DFT results

DFT-HSE06 predicts that AgAs$_{3}$GeSi [Cm] has a cell volume per atom of 23.1 Å3/atom.

r2SCAN+rVV10 gives La$_{6}$O$_{12}$U [R$\bar{3}$] a cell volume per atom of 16.5 Å3/atom. As measured, it has a volume of 16.62 Å³/atom (diffraction).

DFT-r2SCAN gives GaRhTa [P$\bar{6}$2m] a cell volume per atom of 15.2 Å3/atom.

DFT-r2SCAN predicts that IrLi [P$\bar{6}$m2] has a cell volume per atom of 13.2 Å3/atom. Experimentally, it has a volume of 13.36 Å³/atom (diffraction).

DFT-r2SCAN predicts that O$_{14}$SnTi$_{3}$Y$_{4}$ [R$\bar{3}$m] has a cell volume per atom of 12.0 Å3/atom.

DFT-r2SCAN gives GeK$_{2}$OS$_{2}$ [Cmc2$_{1}$] a cell volume per atom of 25.8 Å3/atom.

DFT-r2SCAN predicts that B$_{8}$HoRh$_{8}$Sc [P$\bar{4}$m2] has a cell volume per atom of 11.4 Å3/atom.

DFT-r2SCAN predicts that Fe$_{2}$NZr$_{4}$ [Fd$\bar{3}$m] has a cell volume per atom of 16.4 Å3/atom.

DFT-r2SCAN predicts that Bi$_{4}$O$_{19}$Ru$_{6}$ [P1] has a cell volume per atom of 12.5 Å3/atom.

DFT-r2SCAN gives C$_{3}$Hf$_{2}$Zr$_{2}$ [C2/c] a cell volume per atom of 14.6 Å3/atom.

HSE06+D3 gives SrZnOTe [P63mc] a cell volume per atom of 22.4 Å3/atom.

DFT-r2SCAN gives O$_{3}$VYb [Pnma] a cell volume per atom of 10.9 Å3/atom. Experimentally, it has a volume of 10.99 Å³/atom (diffraction).

DFT-HSE06 gives CuGd$_{3}$O$_{6}$ [P$\bar{1}$] a cell volume per atom of 13.4 Å3/atom.

DFT-r2SCAN predicts that Ni$_{9}$Pt$_{2}$Sb [P$\bar{3}$m1] has a cell volume per atom of 12.1 Å3/atom.

DFT-r2SCAN gives B$_{4}$Ni$_{2}$Ti [Immm] a cell volume per atom of 8.2 Å3/atom.

r2SCAN+D4 predicts that Se$_{2}$Te [P$\bar{3}$m1] (no spin) has a cell volume per atom of 27.7 Å3/atom.

DFT-r2SCAN predicts that Pt$_{2}$Sc$_{3}$ [P$\bar{3}$m1] has a cell volume per atom of 20.3 Å3/atom.

r2SCAN+rVV10 predicts that Mg4TeSe3 [R-3m] has a cell volume per atom of 21.7 Å3/atom.

DFT-r2SCAN gives Zr9Ta9C14 [C2/m] (no spin) a cell volume per atom of 13.4 Å3/atom.

DFT (LDA) predicts that SiTi$_{2}$ [I4/mcm] has a cell volume per atom of 14.7 Å3/atom.

r2SCAN+rVV10 predicts that In$_{4}$LiPt [I4/mcm] has a cell volume per atom of 20.8 Å3/atom.

r2SCAN+rVV10 predicts that ordered Mg$_{0.5}$Hg$_{0.5}$Se [P$\bar{4}$m2] has a cell volume per atom of 27.4 Å3/atom.

DFT-r2SCAN predicts that O$_{47}$W$_{17}$ [P2/m] has a cell volume per atom of 13.4 Å3/atom. In the lab, it shows a volume of 13.41 Å³/atom (diffraction).

r2SCAN+rVV10 predicts that Sn$_{4}$Ti$_{7}$ [C2/m] has a cell volume per atom of 18.9 Å3/atom.

rev-vdW-DF2 predicts that (SF6)7(AsF6) [Im-3m] has a cell volume per atom of 14.7 Å3/atom.

DFT-r2SCAN gives Hf2Os3Al [R-3m] a cell volume per atom of 16.5 Å3/atom.

DFT-r2SCAN predicts that Hf$_{4}$N$_{6}$Sr [Cmcm] has a cell volume per atom of 13.0 Å3/atom.

r2SCAN+U predicts that F$_{48}$Mn$_{23}$Sn [P1] has a cell volume per atom of 13.1 Å3/atom.

r2SCAN+rVV10 gives In$_{5}$La [Cmmm] a cell volume per atom of 26.2 Å3/atom.

PBE0 gives O$_{6}$Sc$_{3}$Y [Ia$\bar{3}$] a cell volume per atom of 12.6 Å3/atom.

optB86b-vdW gives S$_{3}$SiTl$_{2}$ [P$\bar{1}$] a cell volume per atom of 26.1 Å3/atom.

DFT-r2SCAN predicts that La5Sn2Bi2 [Cmce] has a cell volume per atom of 34.4 Å3/atom.